Calculated properties

Calculations on neodymium oxytungstate (space group #19) with r²SCAN+U yield an energy above competing phases of 19 meV/atom.

With derived from displacements and Berry phases for the dielectric response (r²SCAN+U), we obtain for Ti2V3O10 (space group Pmn21) a mean frequency of the polar vibrations of 162 cm⁻¹.

Calculations on Re3MoB4 (space group #164) with DFT-r2SCAN yield a density of 13.63 g/cm³, an energy above competing phases of 93 meV/atom, a cohesive energy of 6.94 eV/atom and a states at Fermi level of 0.38 per eV per atom.

Calculations on Al2GaN3 (space group #36) (temperature: 300, grain: 20, mass of: Ga, mass: 27.0) with Boltzmann equation in the hybrid HSE06, with Ga's mass set to 27 yield a share of the lattice thermal conductivity that is tunnelling between modes at 300 K by the Boltzmann equation in HSE06, with one element's mass changed of 0.45 %, a share of the heat-carrying phonons' scattering that is by four-phonon collisions at 300 K by the Boltzmann equation in HSE06, with one element's mass changed of 2.1 %, a free path beyond which half of the heat is carried at 300 K by the Boltzmann equation in HSE06, with one element's mass changed of 418.5 nm, a lattice thermal conductivity along a at 300 K by the Boltzmann equation in HSE06, with one element's mass changed of 241.37 W/(m K), a lattice thermal conductivity along b at 300 K by the Boltzmann equation in HSE06, with one element's mass changed of 254.54 W/(m K) and a lattice thermal conductivity along c at 300 K by the Boltzmann equation in HSE06, with one element's mass changed of 255.64 W/(m K).

As measured, Li2B4O7 (I41cd) has a volume of 8.89 Å³/atom (diffraction). With DFT-r2SCAN, we obtain for LTB (space group #110) a volume of 9.0 Å³ per atom.

With DFT-r2SCAN, we obtain for K14Cu30Au15 (space group P4/mmm) a volume of 19.9 Å³ per atom.

Calculations on K2CoV2O7 (space group P-421m) (temperature: 300) with Boltzmann equation in the hybrid HSE06 yield a mean width of the phonons, as a share of their frequency, at 300 K by the Boltzmann equation in HSE06 of 5.78 % and a share of the lattice thermal conductivity that is tunnelling between modes at 300 K by the Boltzmann equation in HSE06 of 37.18 %.

Calculations on MoZrGe (space group #64) with DFT-r2SCAN yield a phonon-limited resistivity at 300 K along the best direction in r2SCAN of 55.05 μΩ cm, a ratio of the highest to the lowest resistivity by direction in r2SCAN of 1.07, a phonon-limited resistivity at 77 K by Ziman's formula in r2SCAN of 9.22 μΩ cm, a rise of the phonon-limited resistivity with temperature at 300 K in r2SCAN of 0.361 % per K, a Drude lifetime of the electrons at 300 K in r2SCAN of 6.3 fs and a plasma energy in r2SCAN of 3.67 eV.